With r2SCAN fit to orders, we obtain for NaFeO2 (Pna21) (transition: Néel) a Curie-Weiss temperature from energy mapping of -1778 K, a magnon bandwidth W from a fit to the energies of magnetic configurations of 171 meV and a magnon speed from a fit to the energies of magnetic configurations of 52.3 km/s. Experiment gives RbNiCl3 (P63/mmc) a Curie-Weiss temperature of -101 K. Calculations on hexagonal perovskite rubidium nickel trichloride with r2SCAN+U+rVV10 fit to orders yield a Curie-Weiss temperature from energy mapping of -31 K. In experiments on Cr2F5 (C2/c), the Curie-Weiss temperature is -95 K (from the magnetic susceptibility). Calculations on Cr₂F₅ (dichromium pentafluoride) (C2/c, No. 15) with r2SCAN+U fit to orders yield a Curie-Weiss temperature from energy mapping of -12 K. Calculations on Li₄ZnIrO₆ (C2, No. 5) (transition: Néel) with r2SCAN fit to orders yield a Curie-Weiss temperature from energy mapping of -287 K. Calculations on Li₃FeO₄ (P2/c, No. 13) (transition: Néel) with r2SCAN+U fit to orders yield a Curie-Weiss temperature from energy mapping of -97 K. With r2SCAN+rVV10 fit to orders, we obtain for CoRh₂Se₄ (Fd3̄m, No. 227) (transition: Néel) a Curie-Weiss temperature from energy mapping of -668 K, a magnon bandwidth W from a fit to the energies of magnetic configurations of 86 meV and a magnon speed from a fit to the energies of magnetic configurations of 47.1 km/s. Calculations on CsMn₂F₆ (Imma, No. 74) (transition: Curie) with r2SCAN+U fit to orders yield a Curie-Weiss temperature from energy mapping of 305 K and a magnon bandwidth W from a fit to the energies of magnetic configurations of 92 meV. Calculations on LiTl₂FeCl₆ (P4/mbm, No. 127) (transition: Néel) with r2SCAN+U+rVV10 fit to orders yield a Curie-Weiss temperature from energy mapping of -584 K, a magnon bandwidth W from a fit to the energies of magnetic configurations of 58 meV and a magnon speed from a fit to the energies of magnetic configurations of 29.7 km/s.